Simulation summary

monoclinic Y6N5F in C2/m; DFT-r2SCAN; atomic volume: 15 Å³/atom
tetragonal ScCsS2 in I-42d; DFT-r2SCAN; atomic volume: 34 Å³/atom
KZr2Se4 in Cmcm; r2SCAN+rVV10; atomic volume: 25 Å³/atom
orthorhombic SnZn3Ni4 in Pmmn; DFT-r2SCAN; atomic volume: 13 Å³/atom
hexagonal TmNa3Si2O7 in P63; DFT-r2SCAN; atomic volume: 13 Å³/atom
zincospiroffite (Zn2Te3O8); DFT-r2SCAN; atomic volume: 15 Å³/atom [experiment: volume 14.82 Å³/atom (diffraction)]
hexagonal NbN in P-62m; DFT-r2SCAN; atomic volume: 11 Å³/atom [experiment: NbN (Fm-3m): volume 10.47 Å³/atom (diffraction)]
rhombohedral Rh7Mg3CaP6 in R-3m; DFT-r2SCAN; atomic volume: 15 Å³/atom
orthorhombic Na2SeO4 in Fddd; r2SCAN+rVV10; atomic volume: 13 Å³/atom
rhombohedral PtNi3Mg2 in R-3m; DFT-r2SCAN; atomic volume: 14 Å³/atom
Be2Ga2Al4O11 in C2/c; DFT-r2SCAN; atomic volume: 9 Å³/atom
Ba8Ti3Ta4O24 in P-3m1; DFT-r2SCAN; atomic volume: 14 Å³/atom
Fe6RuRh in Pmma; DFT-r2SCAN; atomic volume: 12 Å³/atom
orthorhombic perovskite HfCaO3; PBE0; atomic volume: 13 Å³/atom
tetragonal CuBaSi2O6 in I4/mmm; r2SCAN+U; atomic volume: 14 Å³/atom [experiment: CuBaSi2O6 (I41/acd): volume 14.07 Å³/atom (293 K, diffraction)]
K5Sc6Zr12O12N12 in C2/m; DFT-r2SCAN; atomic volume: 13 Å³/atom